Computed values

HSE06 predicts that trigonal Zn4Mg4S5Se3 in P3m1 has a calculated largest energy gap near the Fermi level of 2.817 eV and a calculated HOMO-LUMO energy gap ΔEHL of 2.817 eV. DD-RSH-CAM predicts that scandium substituting for yttrium (ScY) in monoclinic YNaPO4F in C2/m (on 1 of 4 sublattice sites) has a calculated largest energy gap near the Fermi level of 9.794 eV and a calculated HOMO-LUMO energy gap ΔEHL of 9.794 eV. HSE06 gives a neutral S vacancy (site 3 of 4) in CdZnSSe in R3m (48-atom cell) a calculated largest energy gap near the Fermi level of 1.578 eV and a calculated HOMO-LUMO energy gap ΔEHL of 1.578 eV. Measurements on Cd0.5Zn0.5S0.5Se0.5 (wurtzite, P63mc) find a band gap of 2.45 eV (film, 300 K, optical transmission). r2SCAN0 gives bismuth substituting for tellurium (BiTe) (site 1 of 7) in trigonal Cd8SeTe7 in P3m1 (on 1 of 21 sublattice sites) a calculated largest energy gap near the Fermi level of 0.952 eV and a calculated HOMO-LUMO energy gap ΔEHL of 0.000 eV. HSE06+D3(BJ) predicts that chlorine substituting for sulfur (ClS) (site 1 of 3) in monoclinic Mo3WS3Se5 in Pm (on 1 of 6 sublattice sites) has a calculated largest energy gap near the Fermi level of 0.820 eV and a calculated HOMO-LUMO energy gap ΔEHL of 0.000 eV. WC gives monoclinic ZnBa2O3 in C2/c a calculated largest energy gap near the Fermi level of 2.864 eV and a calculated HOMO-LUMO energy gap ΔEHL of 2.864 eV. HSE06 predicts that gold substituting for nickel (AuNi) in orthorhombic NiMg2O4 in Imma (on 1 of 8 sublattice sites) has a calculated largest energy gap near the Fermi level of 0.427 eV, a calculated HOMO-LUMO energy gap ΔEHL of 0.320 eV, a total magnetic moment per cell of 1 μ_B and a highest spin magnetic moment among all atomic sites of 0.696 μ_B. GGA-PBEsol predicts that indium substituting for tin (InSn) in orthorhombic SnSrO3 in Pnma (on 1 of 8 sublattice sites) has a calculated largest energy gap near the Fermi level of 2.135 eV and a calculated HOMO-LUMO energy gap ΔEHL of 0.000 eV. Experimentally, SnSrO3 (Pnma) has an optical gap of 3.88 eV (298 K, direct allowed, undoped sample, UV-visible absorption). HSE06 predicts that Hg2AsCl2 in C2/m has a calculated largest energy gap near the Fermi level of 2.212 eV and a calculated HOMO-LUMO energy gap ΔEHL of 2.212 eV. HSE06 gives trigonal Sn2ZrO6 in P-31m a calculated largest energy gap near the Fermi level of 5.113 eV and a calculated HOMO-LUMO energy gap ΔEHL of 5.113 eV. r2SCAN+D3(BJ) gives O substituting for F (2-fold site) in RbKAlF5 in Pmmm (1 in 20) a calculated largest energy gap near the Fermi level of 4.885 eV and a calculated HOMO-LUMO energy gap ΔEHL of 1.648 eV. TPSSh gives a neutral indium-site vacancy (VIn) (site 1 of 3) in rhombohedral Ga2In3N5 in R3m (supercell size: 30 atoms) (remark: doubtful) a calculated largest energy gap near the Fermi level of 0.528 eV and a calculated HOMO-LUMO energy gap ΔEHL of 0.528 eV. HSE06 gives trigonal Zn7CdTe8 in P3m1 a calculated largest energy gap near the Fermi level of 1.927 eV and a calculated HOMO-LUMO energy gap ΔEHL of 1.927 eV. HISS predicts that cesium substituting for potassium (CsK) in rhombohedral perovskite NbKO3 (on 1 of 9 sublattice sites) has a calculated largest energy gap near the Fermi level of 4.311 eV and a calculated HOMO-LUMO energy gap ΔEHL of 4.311 eV. HISS predicts that boron substituting for gallium (BGa) (site 2 of 2) in orthorhombic AlGa4N5 in Imm2 (12.5% B doping) has a calculated largest energy gap near the Fermi level of 4.764 eV and a calculated HOMO-LUMO energy gap ΔEHL of 4.764 eV. When Al0.2Ga0.8N (alloy, P63mc) is measured, the optical gap is 3.88 eV (film, n-type, on sapphire, from transmission cut-off near 320 nm, nominal composition, optical transmission). HSE06 gives a neutral thallium-site vacancy (VTl) (site 2 of 2) in monoclinic Tl2RbCsI4 in P2/m (supercell size: 32 atoms) a calculated largest energy gap near the Fermi level of 3.478 eV, a calculated HOMO-LUMO energy gap ΔEHL of 0.000 eV, a total magnetic moment per cell of 0.999 μ_B and a highest spin magnetic moment among all atomic sites of 0.101 μ_B. PBE0 gives the neutral hydrogen interstitial (H(i)) in trigonal VNbI6 in P-31m (supercell size: 24 atoms) (remark: doubtful) a calculated largest energy gap near the Fermi level of 1.706 eV and a calculated HOMO-LUMO energy gap ΔEHL of 1.706 eV. HSE06 predicts that a neutral sulfur-site vacancy (VS) (site 1 of 3) in orthorhombic Hg2Cd4S5Te in C222 (supercell size: 24 atoms) has a calculated largest energy gap near the Fermi level of 1.995 eV and a calculated HOMO-LUMO energy gap ΔEHL of 1.995 eV. GGA-PBEsol gives selenium substituting for nitrogen (SeN) in cubic AgBC4N4 in P-43m (on 1 of 16 sublattice sites) a calculated largest energy gap near the Fermi level of 2.482 eV and a calculated HOMO-LUMO energy gap ΔEHL of 0.000 eV. HSE06 predicts that epsilon-In2S3 has a calculated largest energy gap near the Fermi level of 1.458 eV and a calculated HOMO-LUMO energy gap ΔEHL of 1.458 eV. Measurements on In2S3 (β, I41/amd) find a band gap of 2.1 eV (indirect). LDA predicts that trigonal PtSn3S6Se2 in P3m1 has a calculated largest energy gap near the Fermi level of 0.221 eV and a calculated HOMO-LUMO energy gap ΔEHL of 0.221 eV. HSE06 gives Cu substituting for Hg (site 2 of 3) in CdHgSeTe in P1 (1 in 9) a calculated largest energy gap near the Fermi level of 0.520 eV and a calculated HOMO-LUMO energy gap ΔEHL of 0.000 eV. B3PW91 gives Al4GaB7P12 in P3m1 (far pair) a calculated largest energy gap near the Fermi level of 1.396 eV and a calculated HOMO-LUMO energy gap ΔEHL of 1.396 eV. r²SCAN predicts that Hg3Zn5S6Se2 in P3m1 has a calculated largest energy gap near the Fermi level of 0.219 eV and a calculated HOMO-LUMO energy gap ΔEHL of 0.219 eV.